| formula | symmetry | case | theory | remark | result | lab value |
|---|---|---|---|---|---|---|
| wurtzite LiF | - | ε<sub>biax</sub> = +2% in the (11-20) plane | GGA-PBEsol | - | E<sub>strained</sub> − E<sub>unstrained</sub> 1.310 meV per atom; mean in-plane stress (negative in compression) 1.563 GPa | - |
| monoclinic hafnium tungsten carbide Hf<sub>3</sub>W<sub>3</sub>C<sub>5</sub> | Cm, #8 | ε<sub>biax</sub> = +1% in the (001) plane | GGA-PBEsol | - | density of states within about 0.4 eV of the Fermi energy 0.359 states/eV per atom; E<sub>strained</sub> − E<sub>unstrained</sub> 3.541 meV per atom; mean in-plane stress (negative in compression) 4.779 GPa | - |
| tetragonal Cd<sub>2</sub>SiO<sub>4</sub> | I4/mmm, #139 | - | GGA-PBE | - | volume per atom 10.9 Å³/atom | - |
| orthorhombic NbSn<sub>2</sub> intermetallic | Fddd, #70 | +1.2% axial strain in the [001] direction | GGA-PBEsol | - | length of lattice vector a 5.610 Å; b-axis lattice constant 9.784 Å; c-axis length 19.29 Å; mass density 8.290 g/cc; average nearest-neighbor distance 2.872 Å; d<sub>min</sub>(Nb–first shell) 2.821 Å | NbSn2 (Fddd): a = 5.626, b = 9.874, c = 19.116 Å (diffraction, on the paper's own axes); unstrained NbSn2 (Fddd): density 8.08 g/cm³ |
| ScNi6C2Te2 | Pm | +1.2% biaxial strain in the (100) plane | GGA-PBE | - | density of states within about 0.4 eV of the Fermi energy 0.573 states/eV per atom | - |
| Ba2HgZnO4 | P4/mmm | -1% biaxial strain in the (001) plane | GGA-PBE | - | minimum optical phonon frequency ω<sub>min</sub> at the Γ point (imaginary modes negative) 52.69 cm⁻¹ | - |
| orthorhombic molybdenum silicide MoSi | Cmmm, #65 | lattice parameters set to TiSi values | GGA-PBEsol | - | density of states within about 0.2 eV of the Fermi energy 0.918 states/eV per atom | - |
| MgZnSn2O6 | R3 | -2.4% biaxial strain in the (0001) plane | PBE+D3(BJ) | - | volume per atom 11.4 Å³/atom | - |
| hexagonal cesium gold copper oxide Cs<sub>6</sub>AuCuO<sub>2</sub> | P-6m2, #187 | - | r²SCAN0 | - | computed band gap E<sub>g</sub> 3.33 eV | - |
| perovskite KTaO<sub>3</sub> | - | ε<sub>biax</sub> = -1% in the (001) plane | GGA-PBE | - | E<sub>strained</sub> − E<sub>unstrained</sub> 4.170 meV per atom; mean in-plane stress (negative in compression) -4.927 GPa | - |
| hexagonal vanadium molybdenum sulfide VMoS<sub>4</sub> | P-6m2, #187 | lattice parameters set to TaMoS<sub>4</sub> values | r²SCAN+rVV10 | - | density of states within about 0.2 eV of the Fermi energy 0.133 states/eV per atom; spin polarization near E<sub>F</sub> -48.19 %; maximum local spin moment 1.026 Bohr magnetons | - |
| trigonal Ga<sub>2</sub>AlP<sub>2</sub>As | P3m1, #156 | - | GGA-PBE | - | length of lattice vector a 3.947 Å; c-axis length 19.34 Å; mass density 3.859 g/cc; average nearest-neighbor distance 2.399 Å; d<sub>min</sub>(Al–first shell) 2.389 Å; largest Al–ligand distance in the first coordination shell 2.475 Å | - |
| monoclinic Mg<sub>3</sub>ZnCd<sub>2</sub>S<sub>3</sub>Se<sub>3</sub> | Cm, #8 | +3% axial strain in the [010] direction | GGA-PBE | - | volume per atom 25.5 Å³/atom | - |
| CuGeVO4 | Cmcm | - | PBE+U | - | net spin moment 0.00 μ_B/atom | - |
| Zn2GaAl3O8 | Cm | - | GGA-PBEsol | doubtful: it includes the strain energy of another functional's geometry | E<sub>f</sub> -2.34 eV per atom | - |
| ferroelectric orthorhombic HfO<sub>2</sub> | - | - | r2SCAN meta-GGA | doubtful: it includes the strain energy of another functional's geometry | E<sub>f</sub> -3.90 eV per atom | HfO2 (phase not stated): formation enthalpy -1094 kJ/mol |
| rhombohedral barium chromium oxide Ba<sub>3</sub>Cr<sub>2</sub>O<sub>8</sub> | R-3m, #166 | - | GGA-PBE | - | E<sub>f</sub> -2.49 eV per atom | - |
| SnTi2O6 | C222 | - | rigid-ion Morse (force field) | - | volume per atom 20.7 Å³/atom | - |
| tetragonal vanadium oxide V<sub>2</sub>O<sub>5</sub> | I4/mmm, #139 | lattice parameters set to Ta<sub>2</sub>O<sub>5</sub> values | optB88-vdW | - | computed band gap E<sub>g</sub> 0.00 eV | V2O5 (phase not stated): optical gap 2.2 eV (undoped) |
| orthorhombic vanadium nickel silicide VNi<sub>3</sub>Si<sub>8</sub> | Cmmm, #65 | - | PET-OMat-S (machine-learned potential) | - | volume per atom 13.8 Å³/atom | - |
| cubic zirconium cobalt antimonide ZrCoSb | F-43m, #216 | lattice parameters set to ZrCoBi values | GGA-PBE | without LO-TO splitting | highest optical phonon frequency at Γ 202 cm⁻¹ | - |
| hexagonal ordered Ge<sub>1.5</sub>Si<sub>1.5</sub>N<sub>4</sub> | P-6, #174 | ε<sub>biax</sub> = +1% in the (0001) plane | PET-OMAD-S (machine-learned potential) | - | E<sub>strained</sub> − E<sub>unstrained</sub> 3.161 meV per atom; mean in-plane stress (negative in compression) 4.410 GPa | - |
| BaPtSb | P-6m2 | - | GGA-PBEsol | - | density of states within about 0.2 eV of the Fermi energy 0.679 states/eV per atom; direction-averaged Drude plasma frequency 4.223 eV; Drude plasma frequency for light polarized in the basal plane 5.023 eV; c-axis unscreened plasma energy 1.746 eV; product of resistivity and electron mean free path, averaged over directions 17.07 10⁻¹⁶ Ω m²; basal-plane resistivity scaling figure of merit (ρ<sub>0λ</sub>) 12.73 10⁻¹⁶ Ω m² | - |
| trigonal hafnium zirconium selenide Hf<sub>2</sub>ZrSe<sub>6</sub> | P-3m1, #164 | ε<sub>biax</sub> = +0.8% in the (0001) plane | PBE+D3(BJ) | without LO-TO splitting | highest optical phonon frequency at Γ 257 cm⁻¹ | - |
| hexagonal TiCu intermetallic | P6<sub>3</sub>/mmc, #194 | - | DFT-LDA | - | computed band gap E<sub>g</sub> 0.00 eV | - |
| orthorhombic manganese telluride MnTe | Cmcm, #63 | +1.2% axial strain in the [010] direction | GGA-PBEsol | - | volume per atom 20.7 Å³/atom | unstrained MnTe (P63/mmc): volume 25.25 Å³/atom (diffraction) |
| orthorhombic Mg<sub>6</sub>Zn<sub>2</sub>Te<sub>7</sub>Se | Imm2, #44 | - | TPSS | - | computed direct gap E<sub>g</sub>,dir 0.756 eV | - |
| tetragonal Co<sub>2</sub>NBr | P-4m2, #115 | lattice parameters set to Co<sub>2</sub>NCl values | GGA-PBEsol | - | computed band gap E<sub>g</sub> 0.00 eV | - |
| tetragonal strontium zirconium ruthenium oxide Sr<sub>2</sub>ZrRuO<sub>6</sub> | I4/m, #87 | ε<sub>biax</sub> = -2.4% in the (100) plane | GGA-PBE | - | c-axis length 7.968 Å; mass density 5.966 g/cc; average nearest-neighbor distance 2.105 Å; d<sub>min</sub>(Zr–first shell) 2.032 Å; largest Zr–ligand distance in the first coordination shell 2.086 Å; strain perpendicular to the (100) plane 2.136 % | - |
| V2RuNiSi2 | R3m | - | PET-OMat-S (machine-learned potential) | - | Hill-averaged shear modulus G<sub>H</sub> 61.22 GPa; Young's modulus (Voigt–Reuss–Hill average) 163.1 GPa; elastic modulus C<sub>11</sub> 242.1 GPa; elastic modulus C<sub>12</sub> 121.7 GPa; elastic modulus C<sub>13</sub> 115.1 GPa; elastic modulus C<sub>33</sub> 266.6 GPa | - |
| tetragonal NiCu<sub>8</sub>Pt<sub>3</sub> intermetallic | I-4m2, #119 | - | GGA-PBEsol | doubtful | density of states within about 0.4 eV of the Fermi energy 0.580 states/eV per atom | - |
| CsNbO3 | Pm-3m | - | GGA-PBEsol | - | E<sub>f</sub> -2.37 eV per atom | - |